At the r²SCAN+D3(BJ) level, Lu2OIBr in C2/m, no. 12 shows an average distance from the Lu site to its first coordination shell of 2.221 Å.

According to DFT (LDA), cadmium oxide in Fm-3m, no. 225 (ε_[001] = -1.5%, uniaxial) has a V/N of 12.5 Å^3/atom. As measured, unstrained CdO (Fm-3m) has a volume of 12.94 Å³/atom (diffraction).

At the rSCAN level, PbHgMg4Se4Te2 in Cm, no. 8 (+3% biaxial (010) strain at constant perpendicular cell length) shows a harmonic mean of the directional hole effective masses of 0.914 m_0.

At the PET-OMat-S (machine-learned potential) level, Ga5N2P3 in R3m, no. 160 shows a compression modulus of 91 GPa.

At the r²SCAN+D3(BJ) level, C10H18 in P21/c (at 1 GPa) (remark: doubtful: two programs disagree under rVV10) shows an effective mass of electrons of 1.65 m_0.

According to GFN1-xTB (tight binding), SnPb5Se6 in P-3m1, no. 164 (+3% biaxial (11-20) strain at constant perpendicular cell length) has an energy relative to the unstrained structure of 30.72 meV per atom and a ⟨σ_∥⟩ (tension positive) of 6.080 GPa.

According to DFT (PBEsol), PdCo3Mn in Imm2, no. 44 (-3.6% biaxial (010) strain at constant perpendicular cell length) (remark: doubtful) has an average nearest-neighbor distance of 2.331 Å, a distance from manganese to the closest atom in its first coordination shell of 2.307 Å and a maximum distance from Mn to its first-shell neighbors of 2.503 Å.

At the DFT (r2SCAN) level, BaSb3 in P2_1/c, no. 14 (pressure: 2 GPa) shows a maximum distance from Ba to its first-shell neighbors of 3.898 Å and a (V − V_0)/V_0 of -6.710 %.